First-principles data

vdW-DF2 gives V2ZnPd5 (I4/mmm, #139) a volume of 16.2 Å3/atom.
GGA-PBEsol gives BeMg3Te4 (I-42m, #121) a volume of 30.2 Å3/atom.
MACE-MPA-0 (machine-learned potential) predicts that Zr2CoAl8 (P4/mmm, #123) has a volume of 16.4 Å3/atom.
r2SCAN+D4 gives ZnO (zinc oxide) (P63mc, #186) (biaxially strained by -0.5% in the (11-20) plane) a volume of 11.7 Å3/atom.
r2SCAN+D3(BJ) predicts that HfZrTiS6 (Cm, #8) (uniaxial strain ε = -1.2% along [010]) has a volume of 21.3 Å3/atom.
GGA-PBEsol predicts that Ca3Cd6BiSb2 (C2/m, #12) has a volume of 24.5 Å3/atom.
GGA-PBEsol gives CuNb2Sb3 (P-4m2, #115) a volume of 19.3 Å3/atom.
HSE06+D3(BJ) gives TaBSe (R-3m, #166) a volume of 14.1 Å3/atom.
MACE-MPA-0 (machine-learned potential) predicts that Li2TlInI4 (P2/m, #10) has a volume of 35.6 Å3/atom.
In experiments on BaAg2Sn2 (I4/mmm), the volume is 26.26 Å³/atom (diffraction). TM gives BaAg2Sn2 (I4/mmm, #139) (remark: doubtful: the cell isn't fully relaxed) a volume of 26.0 Å3/atom.
LDA predicts that Cs2YbCl4 (I4/mmm, #139) (biaxially strained by -0.75% in the (001) plane) has a volume of 31.8 Å3/atom.
Experiment gives unstrained Zr3N4 (I-43d) a volume of 10.94 Å³/atom (diffraction). GGA-PBEsol gives c-Zr3N4 (I-43d) (+1% biaxial strain in the (110) plane) a volume of 10.9 Å3/atom.
HSE predicts that Ba4Sr2Te3S3 (Cm, #8) has a volume of 36.2 Å3/atom.
HSE gives ordered Sn0.6Si0.3Ge0.1 (R3m, #160) (pressurized to 4.5 GPa) a volume of 27.1 Å3/atom.
LDA predicts that CuGeBiTe (R3m, #160) has a volume of 27.5 Å3/atom.
optB88-vdW predicts that LaIr3Rh2 (P6/mmm) has a volume of 17.9 Å3/atom.
LAK predicts that BaSrMg (Imma, #74) has a volume of 48.7 Å3/atom.
AM05 gives VPd2Al (Fm-3m, #225) (remark: not the ground state) a volume of 14.3 Å3/atom.
r2SCAN+D3(BJ) predicts that SrMg3S4 (P4/mmm, #123) has a volume of 20.2 Å3/atom.
MACE-MPA-0 (machine-learned potential) predicts that Ti2VPt (P4/mmm, #123) has a volume of 15.4 Å3/atom.
PET-OMat-S (machine-learned potential) gives V3W5 (Im-3m) a volume of 15.1 Å3/atom.
r²SCAN gives W2Ru5Ag (Amm2, #38) a volume of 14.3 Å3/atom.
LDA gives Ag2MgSiS3Se (Cm, #8) a volume of 21.3 Å3/atom.
MACE-MPA-0 (machine-learned potential) gives HfTi3P2 (I4mm) a volume of 15.3 Å3/atom.